Calculated properties

[AK13] InSiTe₃ (No. 12) (remark: doubtful): mean high-frequency relative permittivity = 8.669, directionally averaged long-wavelength refractive index = 2.944
[PBEsol+DMFT] Ni₇Ta (No. 139): calculated energy gap = 0.00 eV
[DFT (r2SCAN)] stannite CdCu₂GeSe₄ (No. 121), (100) plane strained biaxially by -4.5%, remaining dimensions unchanged: calculated minimum direct band gap = 0.400 eV [measured: unstrained CdCu2GeSe4 (tetragonal stannite, I-42m): band gap = 1.2 eV (single crystal, 300 K, optical absorption)]
[CHGNet 0.3.0 (machine-learned potential)] Al₅Ni₄Ru (No. 156), 2 GPa: atomic volume = 13.0 Å³/atom
[DFT (r2SCAN)] chalcopyrite AgGaSe2 (I-42d): hole effective mass (harmonic mean over directions) = 0.245 mₑ
[DFT (PBEsol)] Ni₄CoSr (No. 187): net magnetic moment μ = 0.57 μ_B/atom
[M06-SX] GaIn₃TeSe₂S (No. 10), +2.25% shear, axes [100] and [010]: calculated minimum direct band gap = 1.330 eV
[hybrid DFT (HSE06)] TaGa₂PO₈ (No. 65), 6 GPa: calculated energy gap = 3.09 eV
[SevenNet-0 (machine-learned potential)] Zr₃C (No. 182): atomic volume = 19.2 Å³/atom
[PET-OMat-S (machine-learned potential)] Cu₅HgPt₄ (No. 123): lowest Γ-point phonon frequency excluding acoustic modes (imaginary reported as negative) = 34.31 1/cm
[PET-OMat-S (machine-learned potential)] LuNa₃Cl₆ (No. 146): atomic volume = 26.5 Å³/atom
[hybrid DFT (HSE06)] Zn₃Mg₂STe₄ (No. 160): calculated minimum direct band gap = 1.618 eV
[HSE12s] Zr2SnS3Se3 (P3m1): calculated minimum direct band gap = 1.763 eV
[DFT (PBEsol)] CdMnMg₂SeTe₃ (No. 6) (remark: not the ground state; doubtful): effective mass of electrons = 0.13 mₑ
[PET-OMat-S (machine-learned potential)] Sn₈Fe (No. 189) (remark: without LO-TO splitting): top zone-centre optical mode = 184 1/cm
[DFT (r2SCAN)] BaSrCa2Bi2O (I4mm): bulk elastic modulus = 41 GPa
[DFT (r2SCAN)] Ag2B2SSe3 (C2), C2 order with 33% unlike pairs: atomic volume = 18.3 Å³/atom
[PET-OMat-S (machine-learned potential)] Zr2CrN (P63/mmc) (remark: not the ground state): formation enthalpy = -0.65 eV atom⁻¹
[hybrid DFT (HSE06)] IrCuNi2Al4 (R-3m): formation enthalpy = -0.71 eV atom⁻¹
[DFT (PBEsol)] CdZnGe₂P₂As₂ (No. 5), +4.5% shear, axes [010] and [100] (remark: doubtful: the gap is so narrow that the bands may be inverted): effective mass of electrons = 0.04 mₑ
[DFT (r2SCAN)] CoFeMn₂ (No. 38), (001) plane strained biaxially by -0.5%: atomic volume = 10.1 Å³/atom
[PET-OMat-S+D3(BJ) (machine-learned potential)] TeAsBr (No. 12): formation enthalpy = -0.34 eV atom⁻¹
[MACE-MPA-0 (machine-learned potential)] InHf₃O (No. 63), (001) plane strained biaxially by +1.5%: atomic volume = 17.9 Å³/atom
[DFT (PBEsol)] Al₄B₂As₅Sb (No. 156): elastic stiffness c44 = 33.73 GPa, Poisson's ratio νH in the Hill approximation = 0.270, Vickers hardness (empirical model) = 6.321 GPa, longitudinal sound velocity vl (polycrystalline) = 5.635 km/s, transverse sound velocity vt of the polycrystalline aggregate = 3.164 km/s, θD^el = 381.7 K
[DFT (PBEsol)] Rh₅Cr (No. 123): atomic volume = 13.1 Å³/atom
[DFT (r2SCAN)] HfMo2Si2C5 (P3m1): volumetric mass density = 6.489 g/cm³, average nearest-neighbour interatomic distance = 1.961 Å, lattice parameter along the a axis = 3.341 Å, c = 12.88 Å, ⟨d⟩ from the Hf site to its 4 NNs = 2.143 Å
[HSE06+D3] Cl (No. 64) (remark: without LO-TO splitting): top zone-centre optical mode = 561 1/cm [measured: highest zone-centre phonon = 540 cm⁻¹ (15 K, Raman spectroscopy)]
[DFT (r2SCAN)] Nb₆C₃N (No. 146): atomic volume = 12.9 Å³/atom
[MACE-MPA-0 (machine-learned potential)] L12 CuAu₃: atomic volume = 16.7 Å³/atom [measured: volume = 15.58 Å³/atom (diffraction)]
[DFT (r2SCAN)] Al₆GaNSb₆ (No. 8): atomic volume = 25.7 Å³/atom
[hybrid DFT (HSE06)] CsBr₃ (No. 166): atomic volume = 60.0 Å³/atom
[AM05] Ru₂MnMg (No. 166): net magnetic moment μ = 0.00 μ_B/atom